Computed values

a delta′-niobium nitride(10-10) slab (space group P63/mmc, #194) (7.7 Å film) was studied in PBEsol, where its surface energy equals 2.5 J m⁻².
An ultrathin sheet of boron nitride (space group Fmm2, #42) (3 layers) was studied in rev-vdW-DF2, where its calculated bandgap equals 3.8 eV. Experiment gives BN (hexagonal, trilayer, P63/mmc) a band gap of 6.2 eV (few layers, doped, 3 layers, 4.7 K, scanning tunnelling spectroscopy).
Within AM05, neutral antisite nitrogen on the carbon sublattice (NC) in Hf4CN3 (space group Pm-3m, #221) (32-atom cell, from the pure elements) (remark: doubtful: it includes the strain energy of another functional's geometry) is found to have a formation enthalpy of -1.7 eV.
A neutral carbon vacancy (VC) in Hf2CN (space group R-3m, #166) (32-atom cell) was studied in PBEsol, where its electronic density of states near the Fermi level (within about 0.4 eV) equals 0.239 states/eV per atom.
a PtAu2Cu9(0001) slab (space group P-3m1, #164) (19.2 Å film) was studied in PBEsol (remark: doubtful), where its electronic density of states near the Fermi level (within about 0.2 eV) equals 0.349 states/eV per atom.
A thin (110)-oriented layer of aluminum arsenide (about 14 Å thick) was studied in PBE0@PBE, where its calculated E_g^dir equals 2.716 eV.
Within rev-vdW-DF2, Ge2SSe (space group P21/m, #11) is found to have a hole eff. mass (directional harmonic avg.) of 0.472 m0.
Within revPBE+D3(BJ), a gallium nitride(10-10) slab (11.0 Å film) is found to have an ionisation energy of 5.4 eV. In the lab, GaN (P63mc) shows an ionisation energy of 7.5 eV (p-type; sum of electron affinity and band gap).
A neutral Mo vacancy (site 4 of 4) in Mo4SSe7 (space group Cm) (24-atom cell) was studied in rVV10, where its calculated E_LUMO − E_HOMO equals 0.000 eV.
a PbCdSSe(11-20) slab (space group R3m, #160) (4.0 Å film) was studied in PBEsol, where its electron affinity equals 3.4 eV.
Within GLLB-SC, GeBiSbTe4 (space group R3m, #160) is found to have a hole eff. mass (directional harmonic avg.) of 0.746 m0.
Within PBE+D3(BJ), an ultrathin sheet of ZrSnS4 (space group P2/m, #10) (1 layer) is found to have an ionisation energy of 6.5 eV.
Within rev-vdW-DF2, V substituting for W (site 2 of 2) in W3MoTe8 (space group P-6m2) (1 in 9) (remark: doubtful: the moment doesn't fit the electron count, so bands are partly filled on this k-mesh) is found to have a net magnetic moment of the simulation cell (spin only) of 0.624 μB and a maximum site-projected spin moment of 0.331 μB.
The (100) surface of YScO3 (space group Pnma) (11.5 Å film) was studied in PBE, where its mean distance to the closest neighbouring atom equals 2.092 Å, its film thickness (nucleus to nucleus) equals 10.22 Å and its shortest nearest-neighbor distance equals 1.984 Å.
Within r²SCAN, a neutral S vacancy in a sheet of InGaSSe (36-atom cell) is found to have a thickness d from the bottommost to the topmost atom of 5.135 Å, an average nearest-neighbor outward relaxation at the defect site of -0.243 Å and a largest host-atom relaxation distance of 0.283 Å.
Sc2InN3 (space group P-3m1) was studied in PBEsol, where its formation energy equals -1.3 eV/atom.
a germanium(110) slab (6.1 Å film, hydrogen-capped) was studied in PBE, where its electron affinity equals 3.6 eV.
Cd substituting for In in a sheet of InGaSe2 (1 in 9) was studied in HSE06, where its calculated largest E_g near the Fermi energy equals 1.203 eV, its calculated E_LUMO − E_HOMO equals 0.511 eV and its maximum site-projected spin moment equals 0.142 μB.
an aluminum antimonide(110) slab (17.5 Å film) was studied in RPBE, where its ionisation energy equals 4.9 eV. When it is measured, the ionisation energy is 5.22 eV (single crystal, (110) face, 2e+17 carriers per cm³, 300 K, p-type, photoemission threshold).
Within PBEsol, a delafossite copper indium oxide(10-10) slab (4.8 Å film) is found to have a surface energy of 1.4 J m⁻².
Hf2Zr2Si4SeS3 (space group I4mm, #107) was studied in PBE, where its Γ-point frequency of the computational cell's topmost phonon branch equals 400.2 cm^-1 and its alloy formation enthalpy from the P4mm parent compounds HfZrSi2S2 and HfZrSi2Se2 equals 11.21 meV/atom.
Within PBEsol, a rhodium(III) oxide(0001) slab (space group R-3c, #167) (4.7 Å film) is found to have a workfunction of 5.3 eV.
Within PBEsol, Hg2Al3InSe8 (space group C2, #5) is found to have a lattice constant a of 8.108 Å, a cell parameter along the b axis of 11.04 Å and a lattice parameter c of 8.113 Å.
ScB2AlN4 (space group P3m1, #156) was studied in PBEsol, where its volume equals 9 Å^3/atom.